## B2NP in Pmc21, +2.4% biaxial strain in the (001) plane
PET-OMat-S (machine-learned potential) results
strain-induced change in total energy: 17.17 meV per atom
average of the two in-plane principal stresses (tension taken as positive): 12.46 GPa

## Sn5S2Se2Te in R3m, rhombohedral
HSE06 hybrid DFT results
computed bandgap: 0.3 eV

## MoVS2Se2 in P3m1, trigonal, at 2 GPa
optB86b-vdW results
atomic volume: 18 A^3/atom

## NbZr2CN2 in I4mm, tetragonal, lattice fixed to that of HfZr2CN2
PBEsol+DMFT results
largest long-lived d-shell local moment in the paramagnetic state: 0.105 μB
maximum short-time (τ = 0) d-shell moment: 1.624 μB
effective mass enhancement: 1.067

## Mg2Hg4Se5Te in P3m1, trigonal
PET-OMAD-S (machine-learned potential) results
atomic volume: 29 A^3/atom

## Co2AlSi in Fm-3m, cubic
DFT-LDA results
C12: 192.0 GPa
C44: 140.7 GPa
maximum local spin moment: 0.458 μB
Poisson's ratio (Hill): 0.309
longitudinal sound velocity vl (polycrystalline): 7.373 km s⁻¹
speed of sound (shear waves, polycrystal): 3.874 km s⁻¹

## RuAl2 in I4/mmm, tetragonal
PET-OMAD-S (machine-learned potential) results
atomic volume: 14 A^3/atom

## K2PtS2 in Immm, orthorhombic
AM05 results
atomic volume: 24 A^3/atom
experimental value: volume 23.82 Å³/atom (diffraction)

## MgLa2N2 in I4/mmm
SOGGA results
atomic volume: 19 A^3/atom

## TaMoRhPt in Pmmm, orthorhombic
PBEsol+DMFT results
largest long-lived d-shell local moment in the paramagnetic state: 0.175 μB
maximum short-time (τ = 0) d-shell moment: 1.761 μB
effective mass enhancement: 1.111

## HgAlPSe in R3m, rhombohedral
r2SCAN meta-GGA results
remark: doubtful: two programs disagree under PBEsol
c-axis lattice thermal conductivity at 300 K: 2.164 W/mK
directionally averaged lattice thermal conductivity at 300 K without isotope scattering: 3.379 W/mK

## CuGa3P2Te2 in P-4m2, tetragonal
DFT (PBEsol) results
atomic volume: 23 A^3/atom

## Zr2PtIrSi2 in Pmn21, orthorhombic
DFT-LDA results
formation energy from the elements: -1.2 eV atom⁻¹

## copper(III) oxide in Fdd2, orthorhombic, lattice fixed to that of Ag2O3
r2SCAN meta-GGA results
computed bandgap: 0.2 eV

## SrSn2Se3 in P-3m1
PET-OMAD-S (machine-learned potential) results
lowest optical-branch frequency at the BZ center (negative for an imaginary mode): 42.99 cm-1
directionally averaged lattice thermal conductivity κL at 300 K: 1.272 W/mK
phonon thermal conductivity perpendicular to the c-axis at 300 K: 1.285 W/mK
c-axis lattice thermal conductivity at 300 K: 1.246 W/mK
directionally averaged lattice thermal conductivity at 300 K without isotope scattering: 1.277 W/mK

## Ba2Zn2GePb in Amm2, orthorhombic
r2SCAN meta-GGA results
DOS near EF (about ±0.4 eV): 0.317 states/eV per atom
highest phonon frequency at q = 0 for the cell used in the calculation: 181.9 cm-1

## BiPS2I2 in Pm, on the lattice of BiPSe2I2
r2SCAN+D3(BJ) results
computed lowest direct bandgap: 1.274 eV

## cesium arsenide in Fm-3m, cubic
HSE06 hybrid DFT results
computed lowest direct bandgap: 1.683 eV

## LiAgPb2Cl6 in R3
DFT (PBEsol) results
static εr: 16

## YZnSn2 in P4/nmm, tetragonal, +1% equibiaxial strain in (001), other strain components zero
r2SCAN meta-GGA results
DOS near EF (about ±0.2 eV): 0.380 states/eV per atom
strain-induced change in total energy: 2.336 meV per atom
average of the two in-plane principal stresses (tension taken as positive): 1.587 GPa

## In6PAs5 in C222
r2SCAN+D3(BJ) results
atomic volume: 28 A^3/atom

## In4AlAs5 in I-4m2
Hartree-Fock results
computed bandgap: 6.2 eV

## Mg2AgSb in Fm-3m, cubic
DFT-LDA results
remark: without LO-TO splitting
highest Γ-point phonon frequency: 201 cm-1

## Al8P7As in P3m1, trigonal
DFT (PBEsol) results
lowest optical-branch frequency at the BZ center (negative for an imaginary mode): 43.55 cm-1
relative permittivity εr (electronic contribution, averaged over directions): 8.523
directionally averaged lattice thermal conductivity κL at 300 K: 41.06 W/mK
phonon thermal conductivity perpendicular to the c-axis at 300 K: 49.30 W/mK
c-axis lattice thermal conductivity at 300 K: 24.58 W/mK
directionally averaged lattice thermal conductivity at 300 K without isotope scattering: 41.06 W/mK